Calculated properties

* H2KO2P in C2/c, neutral hydrogen vacancy, periodic cell with 24 atoms: HLE17 (remark: doubtful: the result may have an error that comes from the set-up or the analysis) largest spin moment on one atom 0.247 μB
* Al2Ru3TaTi4 in P4mm: GGA-PBEsol lowest optical phonon at the zone centre (negative if imaginary) 58.86 cm⁻¹
* CaSiN2 in I-42d, (110) surface, 9.2 Å film: MS1 electron affinity 1.32 eV
* CaNbO4 in P-1, (110) surface, 7.5 Å film: GGA-PBEsol surface energy 0.58 J/m2
* Cu2PdPt8 in P-1: vdW-DF3-opt1 density of states within about 0.4 eV of the Fermi level 1.195 states/eV per atom
* BrCsFI in I4/mmm: PBEsol+D3(BJ) (remark: doubtful: it includes the strain energy of another functional's geometry) energy of mixing from CsI2F and CsBr2F in the P4/mmm structure -9.487 meV/atom
* Bi2GeTe4 in C2/m: rev-vdW-DF2 volume 32.6 Å³/atom; vs observed: Bi2GeTe4 (R-3m): volume 29.61 Å³/atom (diffraction)
* MoNb2W8 in C2/m, (001) surface plane, 20.5-Å-thick slab: vdW-DF3-opt2 work function 4.22 eV
* CdHg3Te4 in R3m, (11-20) surface plane, 11.5-Å-thick slab: r2SCAN+D3(BJ)-ATM (remark: doubtful: it includes the strain energy of another functional's geometry) surface energy 0.26 J/m2
* Hf2InRh2 in P4/mbm: PET-MAD-S 1.6 (machine-learned potential) lowest optical phonon at the zone centre (negative if imaginary) 54.38 cm⁻¹
* MoNb in Pm-3m, (110) surface plane, 11.3-Å-thick slab: PET-OMAD-S (machine-learned potential) surface energy 2.70 J/m2
* Cd2OSe in Pnma, (100) surface plane, 15.0-Å-thick slab: r2SCAN+D4 (remark: doubtful: it includes the strain energy of another functional's geometry) surface energy 0.61 J/m2